Crystal & Symmetry & System & Theory & Remark & Calculated minimum vertical band gap [eV] & measured \\
\hline
YbNbO4 & I41/amd & - & DD-r²SCANH & 4f levels left out & 6.764 & YbNbO4 (monoclinic fergusonite, C2/c): band gap 4.9 eV (powder, UV-vis diffuse reflectance) \\
Si3C4 & C2/m, no. 12 & - & PBE0 & - & 3.134 & - \\
Sr2ScNbO6 & I4/m, no. 87 & - & vdW-DF2 & - & 2.815 & - \\
NaAuSe & Cmme, no. 67 & - & r²SCAN & - & 2.607 & - \\
K2MgCl2I2 & I4/mmm, no. 139 & - & LMBJ & - & 5.132 & - \\
Sc4C3 & I-43d & +1.5% biaxial strain in the (001) plane, other dimensions held & r²SCAN & - & 0.653 & - \\
Ba2LaSbO6 & R-3, no. 148 & -1.5% biaxial strain in (0001), no Poisson relaxation & HSE06@PBE & - & 6.210 & - \\
rosiaite (lead metaantimonate) & - & -4.5% isotropic strain within the (0001) plane & PBE0@PBE & - & 5.005 & - \\